crystal; symmetry; case; method; theoretical electronic band gap [eV]; lab value
ScNbC2; P6_3/mmc; -; DFT-r2SCAN; 0.00; -
Pd5Cl14; P-1; -; DFT-HSE06; 1.57; -
Ba3WO6; C2/m; -; PBE0; 4.81; -
RbAu3S2; P-3m1; -; DFT-HSE06; 2.61; -
TlCu2InSe4; I-42m; -; DFT-r2SCAN; 0.00; -
Ca3PCl3 perovskite; -; -; an optimally tuned hybrid; 3.58; -
Li8Sn; I4/mmm; -; DFT-r2SCAN; 0.00; -
NaCuTe; F-43m; -; DFT-HSE06; 1.69; -
Na2PdAs2; Cmcm; -; DFT-HSE06; 0.88; -
InGaO3; P6_3/mmc; -; DFT-PBE; 1.34; InGaO3 (β-Ga2O3 type, C2/m): band gap = 3.3 eV (approximate)
LiScGeO4; Imma; -; DFT-PBE; 2.41; -
Y3AgGeS7; P63; -; DFT-HSE06; 2.92; -
LiBe3O2F3; I-4m2; -; DFT-r2SCAN; 7.14; -
ThNCl (thorium nitride chloride); P4/nmm; -; DFT-HSE06; 3.62; band gap = 3.79 eV (UV-vis diffuse reflectance)
elpasolite-type K2NaGaF6; -; -; r2SCAN0; 10.22; -
RbNa2AuS2; C2/c; -; DFT-HSE06; 3.55; -
Ba8Co8O23; P6_3/mmc; -; r2SCAN+U; 1.26; -
LiSrAlF6 (lithium strontium hexafluoroaluminate); F-43m; -; an optimally tuned hybrid with spin-orbit coupling; 13.82; LiSrAlF6 (P-31c): optical gap = 10.4 eV (optical absorption edge)
Rb3P (trirubidium phosphide); P6_3/mmc; -; DFT-r2SCAN; 0.22; -
KYTe2; R-3m; -; DFT-HSE06; 2.02; -
CsRb2YF6; P-31c; -; DFT-r2SCAN; 6.78; -
Tl4GeTe4; P-421c; no spin; r2SCAN+rVV10; 0.44; -
HfN2 (hafnium dinitride); P6_3/mmc; start: r²SCAN; GW (G₀W₀@r2SCAN); 2.51; -
ThNI (thorium nitride iodide); P4/nmm; -; vdW-DF-cx; 2.52; -